formula & symmetry & system & theory & remark & result & measured \\
\hline
MnTiAsSb & P3m1 & (11-20) surface, 7.5 Å film & DFT-PBEsol & - & work function φ 4.42 eV & - \\
Cl4MnNi & - & two-dimensional structure & DFT-HSE06 & - & VBM depth below vacuum 7.48 eV & - \\
yttrium dodecaboride & Fm-3m, #225 & - & PET-OMat-S (machine-learned potential) & - & atomic volume 8.1 A^3/atom & volume = 8.11 Å³/atom (diffraction) \\
Ge5Si3 & P-43m, #215 & - & rSCAN & doubtful: it includes the strain energy of another functional's geometry & formation energy per atom 0.02 eV atom⁻¹ & - \\
Ge2Si3 & C2/m, #12 & phosphorus substitutional on silicon (next to 4 Ge), substituted fraction x = 1/18 & DFT-PBEsol & doubtful & ΔE_sub 0.37 eV & - \\
Ba6BiN2Sb & P-6m2, #187 & - & DFT-PBE & doubtful & mean clamped-ion dielectric constant 11.07; polarization-averaged long-wavelength refractive index 3.328 & - \\
Al2CaGe2 & P-3m1, #164 & zinc substitutional on aluminum, substituted fraction x = 1/12 & DFT (LDA) & - & near-Fermi-level density of states (DOS, window half-width ≈ 0.4 eV) 0.148 states/eV per atom & - \\
beta-dizinc pyrophosphate & C2/m, #12 & - & DFT-PBE & - & atomic volume 11.2 A^3/atom & Zn2P2O7 (C2/c): volume = 10.96 Å³/atom (diffraction) \\
Mg2CdCu3O6 & Cm & - & MACE-MPA-0 (machine-learned potential) & - & bulk modulus B 106 GPa & - \\
Bi2InS2SbTe4 & Pm, #6 & two-dimensional structure, number of layers: 1 & SevenNet-0+D3(BJ) (machine-learned potential) & - & energy of cleavage 0.41 J/m2 & - \\
Hg4MgS5 & Cm, #8 & antimony substitutional on mercury (site 1 of 4), substituted fraction x = 1/12 & DFT-PBE & - & ΔE_sub 0.98 eV & - \\
Al2SeS & R3m & sheet, 1 layer & HSE06@PBE & - & calculated bandgap energy 2.83 eV & - \\
Al2AsSb & P-4m2, #115 & sulfur substitutional on arsenic, substituted fraction x = 1/8 & DFT-PBEsol & - & ΔE_sub 0.19 eV & - \\
Cd3S4Zn & P-43m, #215 & neutral zinc vacancy, pure-element reservoirs, 32-atom supercell & DFT (LDA) & doubtful: it includes the strain energy of another functional's geometry & E_f 4.44 eV & - \\
indium monophosphide & - & (110) thin film, approximately 10 Å thick & DFT-PBE & - & work function φ 4.62 eV & - \\
hexagonal perovskite rubidium nickel trichloride & - & - & DFT-r2SCAN & not the ground state & lattice parameter a 6.969 Å; c-axis lattice parameter 5.884 Å & a = 6.93, c = 5.89 Å (20 K, indexing of a neutron Laue pattern) \\
AsO6PbSb (11-20) surface & P312, #149 & 7.8 Å thick film & DFT-PBE & - & average nearest-neighbor distance ⟨dNN⟩ 1.916 Å; film thickness t from the outermost nuclear positions 7.658 Å; closest atom–atom distance 1.715 Å & - \\
L12 TaIr3 & Pm-3m & (111) surface, 9.1 Å film & optB88-vdW & - & work function φ 4.94 eV & - \\
TaMoSe4 & P-6m2 & neutral Mo-on-Ta antisite, under -0.75% of biaxial strain in the (0001) plane, 24-atom cell, from the pure elements & DFT (LDA) & doubtful: it includes the strain energy of another functional's geometry & E_f 0.30 eV & - \\
AlBaGe & P-6m2, #187 & neutral germanium vacancy, pure-element reservoirs, 24-atom supercell & DFT-PBE & - & E_f 2.28 eV & - \\
SnSiGe2 & P3m1 & (11-20) surface, 4.1 Å film, hydrogen-capped & optB88-vdW & - & VBM depth below vacuum 5.59 eV & - \\
As2PbSi & R3m, #160 & - & PBE+D3(BJ) & - & lattice parameter a 3.876 Å; c-axis lattice parameter 26.04 Å; density 5.663 g/cc; average nearest-neighbor distance ⟨dNN⟩ 2.460 Å; average spacing between adjacent layers 8.681 Å & - \\
iron diantimonide & Pnnm, #58 & - & PET-OMat-S (machine-learned potential) & - & atomic volume 20.4 A^3/atom & volume = 20.32 Å³/atom (diffraction) \\
GeHfN8Sn4 & Pm, #6 & - & DFT-PBE & - & mean interatomic distance between tin and its 4 nearest neighbouring atoms 2.058 Å; mean interatomic distance between hafnium and its 4 nearest neighbouring atoms 2.031 Å & - \\
Bi3Sr (111) surface & Pm-3m, #221 & 14.4 Å thick film & DFT-PBEsol & - & surface energy σ 0.46 J/m2 & - \\
Hg5STe4 & R3m, #160 & chlorine substitutional on tellurium (site 3 of 4), 25% Cl substitution & BLYP & - & near-Fermi-level density of states (DOS, window half-width ≈ 0.4 eV) 0.256 states/eV per atom & - \\
MoS2Te2W & Cm, #8 & two-dimensional structure, 3 monolayers & DFT (LDA) & doubtful & electron affinity 4.19 eV & - \\
MgZn3S2Se2 & P3m1 & (11-20) surface, 9.8 Å film & DFT-PBEsol & - & calculated minimum direct band gap 2.244 eV & - \\
S2Se4Sn3 & R3, #146 & two-dimensional structure, 2 monolayers & r²SCAN+D3(BJ) & doubtful & VBM depth below vacuum 6.57 eV & - \\
Ge3Si & R3m & (11-20) surface, 6.0 Å film, hydrogen-capped & DFT-PBE & - & calculated bandgap energy 1.34 eV & - \\
Mo3S8W & P1, #1 & - & r²SCAN+D3(BJ)-ATM & - & calculated widest gap in the density of states around EF 1.004 eV; calculated electronic gap between occupied and empty levels 1.004 eV & - \\
rutile (titanium(IV) oxide) & - & - & r²SCANh & - & calculated widest gap in the density of states around EF 3.028 eV; calculated electronic gap between occupied and empty levels 3.028 eV & band gap = 3.02 eV (rutile, direct) \\